{"compound": "InGa₃Se₄", "space_group": "P3m1", "method": "PBE+D3(BJ)", "volume [Å³ per atom]": 25.6}
{"compound": "Ti", "space_group": "P6/mmm", "expt.": "C44 = 70.5 GPa (300 K, measured polycrystal stiffness); Ti (P63/mmc): Poisson's ratio = 0.34 (>99% purity), longitudinal speed of sound = 6100 m/s, or 6.1 km/s (298 K), transverse speed of sound = 3.19 km/s (polycrystal); Ti (α, A3, P63/mmc): Debye temperature = 415 K", "method": "MEAM (force field)", "elastic constant C44 [GPa]": 34.46, "Poisson's ratio (Hill average)": 0.327, "longitudinal speed of sound in a polycrystal [km/s]": 6.026, "transverse speed of sound in a polycrystal [km/s]": 3.054, "elastic Debye temperature [K]": 392.9}
{"compound": "ZnHfO₃", "space_group": "R3c", "method": "MACE-MPA-0+D3(BJ) (machine-learned potential)", "elastic constant C44 [GPa]": 78.13, "Poisson's ratio (Hill average)": 0.242, "longitudinal speed of sound in a polycrystal [km/s]": 5.285, "transverse speed of sound in a polycrystal [km/s]": 3.083, "elastic Debye temperature [K]": 448.3}
{"compound": "VHf₂NbO₈", "space_group": "Cmm2", "method": "PET-OMat-S (machine-learned potential)", "shear modulus (Hill average) [GPa]": 83.08, "Young's modulus (Hill average) [GPa]": 219.1, "Poisson's ratio (Hill average)": 0.319, "longitudinal speed of sound in a polycrystal [km/s]": 6.616, "transverse speed of sound in a polycrystal [km/s]": 3.413, "elastic Debye temperature [K]": 494.2}
{"compound": "K4ZnP2", "space_group": "R-3m", "method": "B3LYP", "calculated smallest direct gap [eV]": 2.215}
{"compound": "Nb₄Se₃", "space_group": "R3̄m", "system": "same cell size and shape as Bi₄Se₃", "method": "rev-vdW-DF2", "density of states within about 0.2 eV of the Fermi level [states/eV per atom]": 0.526}
{"compound": "1T''-niobium ditelluride", "system": "+0.8% isotropic strain within the (001) plane", "method": "r2SCAN+rVV10", "density of states within about 0.2 eV of the Fermi level [states/eV per atom]": 0.394}
{"compound": "BaSrZrTiO₆", "space_group": "Pmm2", "system": "uniaxial strain ε = -1.5% along [001]", "method": "rigid-ion Morse (force field)", "remark": "doubtful", "energy relative to the unstrained cell [meV/atom]": 2.712, "uniaxial stress, positive in tension [GPa]": -4.412}
{"compound": "NaCl-type zirconium monosulfide", "method": "revPBE", "density of states within about 0.2 eV of the Fermi level [states/eV per atom]": 0.671, "mean Fermi velocity [10⁵ m/s]": 7.791}
{"compound": "NbPtSe₂Te₂", "space_group": "Pm", "method": "r2SCAN+D3(BJ)", "lattice constant a [Å]": 6.196, "lattice constant b [Å]": 3.701, "lattice constant c [Å]": 6.378, "density [g/cm³]": 7.961, "mean distance to the nearest neighbour [Å]": 2.615, "β of the conventional cell [°]": 91.05}
{"compound": "CaPbSn₂O₆", "space_group": "Pmm2", "system": "under an applied pressure of 2.5 GPa", "method": "PBE", "mean electron effective mass [electron masses]": 0.25}
{"compound": "As₄S₃Se₃", "space_group": "Cm", "expt.": "As4S3Se3 (amorphous): optical gap = 2.0 eV", "method": "PBE0@PBE", "calculated band gap [eV]": 1.76}
{"compound": "SnPb3C2Ge2", "space_group": "P3m1", "method": "PW91", "remark": "doubtful: it includes the strain energy of another functional's geometry", "formation energy [eV per atom]": 0.91}
{"compound": "ZrMn₄Al₈", "space_group": "I4/mmm", "method": "LAK", "density of states within about 0.4 eV of the Fermi level [states/eV per atom]": 0.489}
{"compound": "barium triselenide (BaSe₃)", "space_group": "P4̄2₁m", "method": "r2SCAN", "lowest optical phonon at the zone centre (negative if imaginary) [cm⁻¹]": 57.77}
{"compound": "Zr₂NO", "space_group": "R3̄m", "method": "SevenNet-0 (machine-learned potential)", "volume [Å³ per atom]": 12.3}
{"compound": "Ni₄ZnO₅", "space_group": "Immm", "method": "PBE", "density of states within about 0.2 eV of the Fermi level [states/eV per atom]": 0.434, "spin polarisation near the Fermi level [%]": 4.88, "largest spin moment on one atom [μB]": 1.504}
{"compound": "germanium selenide (GeSe)", "system": "2D form, +1.5% equibiaxial in-plane strain", "method": "PET-OMat-S (machine-learned potential)", "remark": "doubtful: it relaxed to a cell whose proportions differ from the given one's by over 8%", "energy relative to the unstrained cell [meV/atom]": 2.788, "mean in-plane stress, positive in tension [N/m]": 0.660}
{"compound": "YFeCu", "space_group": "Imma", "method": "CHGNet 0.3.0 (machine-learned potential)", "volume [Å³ per atom]": 16.4}
{"compound": "LaAu", "space_group": "Cmcm", "system": "+1% isotropic strain within the (001) plane", "method": "PBEsol", "lowest optical phonon at the zone centre (negative if imaginary) [cm⁻¹]": 58.54}
{"compound": "Cd₂ZnSe₃", "space_group": "P3m1", "method": "PET-OMAD-S (machine-learned potential)", "elastic constant C44 [GPa]": 15.92, "Poisson's ratio (Hill average)": 0.348, "longitudinal speed of sound in a polycrystal [km/s]": 3.740, "transverse speed of sound in a polycrystal [km/s]": 1.806, "elastic Debye temperature [K]": 203.5}
{"compound": "Zn2InAl3O8", "space_group": "Cm", "system": "+2% uniaxial strain along [100]", "method": "MACE-MPA-0 (machine-learned potential)", "energy relative to the unstrained cell [meV/atom]": 3.231, "uniaxial stress, positive in tension [GPa]": 4.791}
{"compound": "MgScGaO4", "space_group": "R3m", "method": "PBE", "remark": "doubtful: it includes the strain energy of another functional's geometry", "formation energy [eV per atom]": -2.62}
{"compound": "HgBiO₂", "space_group": "P4mm", "system": "under an applied pressure of 4 GPa", "method": "PBE", "change in volume [%]": -12.71}
{"compound": "Hg3ZnCdSeTe4", "space_group": "Cm", "system": "+2.4% biaxial strain in the (010) plane", "method": "HSE06", "calculated smallest direct gap [eV]": 0.165}
{"compound": "cubic perovskite strontium stannate", "method": "SevenNet-l3i5 (machine-learned potential)", "energy relative to the Pnma structure [meV/atom]": 46.83}
{"compound": "Ag2Cr9O19", "space_group": "C2/m", "method": "PBE+U", "calculated gap between filled and empty bands at the mesh's k-points, which can be wider than the band gap (0 if under 0.1 eV) [eV]": 0.00}
{"compound": "Rh₂CoPtAl₄", "space_group": "Cmmm", "method": "r2SCAN", "net magnetic moment [μB per atom]": 0.16}
{"compound": "K₃TaO₈", "space_group": "I4̄2m", "system": "+1.5% isotropic strain within the (001) plane", "method": "HSE06@PBE", "calculated smallest direct gap [eV]": 5.772}
{"compound": "Sn₇Si", "space_group": "P3m1", "method": "r2SCAN", "elastic constant C44 [GPa]": 23.41, "Poisson's ratio (Hill average)": 0.254, "Vickers hardness (empirical estimate) [GPa]": 4.086, "longitudinal speed of sound in a polycrystal [km/s]": 3.910, "transverse speed of sound in a polycrystal [km/s]": 2.246, "elastic Debye temperature [K]": 231.0}
{"compound": "K₃TaNb₂O₉", "space_group": "Cm", "system": "+1% isotropic strain within the (001) plane", "method": "PBEsol", "energy relative to the unstrained cell [meV/atom]": 1.231, "mean in-plane stress, positive in tension [GPa]": 1.675}
{"compound": "cubic perovskite barium titanate", "expt.": "bulk modulus = 200 GPa (cubic perovskite)", "method": "MACE-MPA-0 (machine-learned potential)", "bulk modulus [GPa]": 172}